Calculated properties

B3LYP run on BaYb2CuO5 (Pnma) finished: spin contribution to the Yb magnetic moment = 0.98 μ_B, spin contribution to the Cu magnetic moment = 0.67 μ_B
vdW-DF-cx run on YbAgGe (ytterbium silver germanide) (#189) finished: spin contribution to the Yb magnetic moment = 0.00 μ_B; vs observed: ordered moment 1.62 μB (for Yb, neutron diffraction)
PBE+U run on YbFe2O4 (ytterbium iron oxide) (#166) finished: spin contribution to the Yb magnetic moment = 0.66 μ_B, spin contribution to the Fe magnetic moment = 3.72 μ_B, spin contribution to the O magnetic moment = 0.16 μ_B
rVV10 run on NaYbS2 (R-3m) finished: spin contribution to the Yb magnetic moment = 0.55 μ_B
BLYP run on monoclinic double perovskite Sr2YbNbO6 finished: spin contribution to the Yb magnetic moment = 0.83 μ_B
DFT (PBEsol) run on Yb2Ti2O7 (Fd-3m) finished: spin contribution to the Yb magnetic moment = 0.78 μ_B; vs observed: ordered moment 0.87 μB (for Yb, neutron powder diffraction)
DFT (PBE) run on orthorhombic ytterbium ferrite finished: spin contribution to the Yb magnetic moment = 0.55 μ_B, spin contribution to the Fe magnetic moment = 2.59 μ_B
AM05 run on zircon-type ytterbium phosphate finished: spin contribution to the Yb magnetic moment = 0.81 μ_B
DFT (r2SCAN) run on YbP (ytterbium phosphide) (#225) finished: spin contribution to the Yb magnetic moment = 0.49 μ_B; vs observed: ordered moment 0.79 μB (for Yb)
BLYP run on K6Yb3P5S20 (#15) finished: spin contribution to the Yb magnetic moment = 0.55 μ_B
r2SCAN+D4 run on YbAs (Fm-3m) finished: spin contribution to the Yb magnetic moment = 0.47 μ_B; vs observed: ordered moment 0.85 μB (for Yb)
BEEF-vdW run on alpha-potassium ytterbium tungstate finished: spin contribution to the Yb magnetic moment = 0.78 μ_B
vdW-DF3-opt2 run on KYbSiS4 (#4) finished: spin contribution to the Yb magnetic moment = 0.55 μ_B
r2SCANh run on Yb2CdS4 (ytterbium cadmium sulfide) (#227) finished: spin contribution to the Yb magnetic moment = 0.93 μ_B